First-principles data

When CuBe3S4 (copper beryllium sulfide) (No. 25) is calculated with the RPA on formation and cohesion (on PBEsol's orbitals), the random-phase-approximation (RPA) formation energy is -0.96 eV per atom and the RPA atomization energy per atom is 3.90 eV per atom.
When L21 AlNbRu2 is calculated with the RPA on formation and cohesion (on PBEsol's orbitals), the random-phase-approximation (RPA) formation energy is -0.68 eV per atom.
Experimentally, RhSi (P213) has a formation enthalpy of -122.17 kJ/mol, or -0.63312 eV/atom. When rhodium silicide (No. 14) is calculated with the RPA on formation and cohesion (on PBEsol's orbitals), the random-phase-approximation (RPA) formation energy is -0.77 eV per atom and the RPA atomization energy per atom is 5.65 eV per atom.
When intermetallic YNiAl2 (No. 63) is calculated with the RPA on formation and cohesion (on PBEsol's orbitals), the random-phase-approximation (RPA) formation energy is -0.66 eV per atom.
Measurements on LaTe (Fm-3m) find a formation enthalpy of -279.2 kJ/mol (298 K, Knudsen effusion mass spectrometry). We ran the RPA on formation and cohesion (on PBEsol's orbitals) on rocksalt lanthanum monotelluride and found that its random-phase-approximation (RPA) formation energy is -1.66 eV per atom.
When Mg3CrN4 (magnesium chromium nitride) (No. 31) is calculated with the RPA on formation and cohesion (on PBEsol's orbitals), the random-phase-approximation (RPA) formation energy is -0.73 eV per atom and the RPA atomization energy per atom is 4.12 eV per atom.
When Ti2SnB (titanium tin boride) (No. 166) is calculated with the RPA on formation and cohesion (on PBEsol's orbitals) (remark: from hcp Ti and white Sn), the random-phase-approximation (RPA) formation energy is -0.58 eV per atom.
We ran the RPA on formation and cohesion (on PBE's orbitals) on B2 OsTi (No. 221) and found that its random-phase-approximation (RPA) formation energy is -0.71 eV per atom and its RPA atomization energy per atom is 7.03 eV per atom.
We ran the RPA on formation and cohesion (on PBEsol's orbitals) on Ba2CdAs2 (barium cadmium arsenide) (No. 36) (remark: from grey As) and found that its random-phase-approximation (RPA) formation energy is -1.09 eV per atom.
We ran the RPA on formation and cohesion (on PBEsol's orbitals) on Mg2Ir5AlB2 (magnesium iridium aluminum boride) (No. 127) and found that its random-phase-approximation (RPA) formation energy is -0.60 eV per atom.
We ran the RPA on formation and cohesion (on PBEsol's orbitals) on intermetallic LaZn2Ga2 (No. 139) and found that its random-phase-approximation (RPA) formation energy is -0.56 eV per atom.
Experimentally, SrSi2 (I41/amd) has a formation enthalpy of -120.9 kJ/mol (298 K, Knudsen effusion mass spectrometry and weight loss). When SrSi2 (P4332) is calculated with the RPA on formation and cohesion (on PBEsol's orbitals), the random-phase-approximation (RPA) formation energy is -0.37 eV per atom and the RPA atomization energy per atom is 3.77 eV per atom.
When LaPdGe (lanthanum palladium germanide) (No. 109) is calculated with the RPA on formation and cohesion (on PBEsol's orbitals), the random-phase-approximation (RPA) formation energy is -0.93 eV per atom.
When LaSn3 (Pm-3m) is measured, the formation enthalpy is -253.6 kJ/mol. We ran the RPA on formation and cohesion (on PBEsol's orbitals) on L12 lanthanum tristannide (remark: from white Sn) and found that its random-phase-approximation (RPA) formation energy is -0.61 eV per atom.
When LaRu2Si2 (I4/mmm) is calculated with the RPA on formation and cohesion (on PBEsol's orbitals), the random-phase-approximation (RPA) formation energy is -0.83 eV per atom.
Measurements on Ni2B (I4/mcm) find a formation enthalpy of -63.8 kJ/mol (tetragonal, 298 K). When Ni2B (I4/mcm) is calculated with the RPA on formation and cohesion (on PBEsol's orbitals), the random-phase-approximation (RPA) formation energy is -0.23 eV per atom.